Computed values

Task: estimate the r2SCAN+rVV10 result for Cs₂I₃ in P4/mmm.
Answer: formation energy -1.4 eV/atom

Task: estimate the r2SCAN result for Rb2Te in Pbcm.
Answer: formation energy -1.2 eV/atom

Q: What does r2SCAN give for TlTbTe₄ in P4/nbm?
A: The formation energy is -0.8 eV/atom.

Q: What does PBE give for NiRh in I4₁/amd?
A: The formation energy is 0.1 eV/atom.

Q: What does r2SCAN+U give for FeTiO(PO4) in C2/m?
A: The formation energy is -2.5 eV/atom.

Q: What does PBEsol give for Ni3Tl2S2 in R-3m?
A: The formation energy is -0.3 eV/atom.

Q: What does r2SCAN give for Dy₂CoTcO₆ in P2₁/c?
A: The formation energy is -2.7 eV/atom.

Q: What does r2SCAN give for Li₂MgTi₃O₈ in R-3m?
A: The formation energy is -3.1 eV/atom.

Task: estimate the r2SCAN result for Ni₂SnGe in Pmmn.
Answer: formation energy -0.2 eV/atom

Q: What does HSE06 give for Cu2BeS2 in C222?
A: The formation energy is -0.5 eV/atom.

Task: estimate the HSE06 result for SrCuScSe3 in Cmcm.
Answer: formation energy -1.7 eV/atom

Task: estimate the r2SCAN result for NaCaAl4 in Pmma.
Answer: formation energy -0.2 eV/atom

Task: estimate the PBE result for Ta4Pt5Si3 in Pm.
Answer: formation energy -0.6 eV/atom

Task: estimate the r2SCAN result for CeOs₂ in Fd-3m.
Answer: formation energy -0.2 eV/atom

Q: What does PBE give for AlOI in Pca2₁?
A: The formation energy is -1.9 eV/atom.

Q: What does r2SCAN give for Li3Ru6Zn2P6 in I4mm?
A: The formation energy is -0.6 eV/atom.

Q: What does r2SCAN give for Mo₄Ir₁₅P in R-3m?
A: The formation energy is -0.2 eV/atom.

Q: What does PBE give for BeZrN₂ in P3m1?
A: The formation energy is -1.2 eV/atom.

Q: What does r2SCAN give for Na14Bi5 in I4/m?
A: The formation energy is -0.5 eV/atom.

Task: estimate the r2SCAN result for GdPt₂B₂C in I4/mmm.
Answer: formation energy -0.7 eV/atom

Q: What does r2SCAN give for BaBe₂Sb₂ in P-3m1?
A: The formation energy is -0.4 eV/atom.

Task: estimate the r2SCAN+rVV10 result for VPO4·H2O in C2/c.
Answer: formation energy -2.1 eV/atom

Q: What does r2SCAN+U give for CaCoTc₂O₆ in R3?
A: The formation energy is -2.0 eV/atom.

Task: estimate the r2SCAN result for B1 InN.
Answer: formation energy 0.1 eV/atom
Experiment gives InN (wurtzite, P63mc) a formation enthalpy of -21 kJ/mol (298 K).

Task: estimate the PBE result for MnCuBe₄ in F-43m.
Answer: formation energy -0.1 eV/atom

Q: What does PBE give for YNi₂Al₃ in P6/mmm?
A: The formation energy is -0.7 eV/atom.

Task: estimate the r2SCAN result for CsMnCrSe₂ in Cccm.
Answer: formation energy -1.0 eV/atom

Q: What does r2SCAN+U give for KBaCo₂O₄ in I-4?
A: The formation energy is -1.7 eV/atom.

Task: estimate the r2SCAN+rVV10 result for BaCoS₂ in P2₁/m.
Answer: formation energy -1.4 eV/atom

Q: What does r2SCAN+rVV10 give for RaThBr₆ in Cmme?
A: The formation energy is -2.1 eV/atom.

Q: What does r2SCAN give for CsNa₂Li(N₃)₄ in C2?
A: The formation energy is -0.1 eV/atom.

Q: What does r2SCAN give for Pt₂Al in P-62m?
A: The formation energy is -0.8 eV/atom.
As measured, Pt2Al (Pmma) has a formation enthalpy of -264 kJ/mol (quoted from the de Boer 1988 and Pretorius 1991 compilations).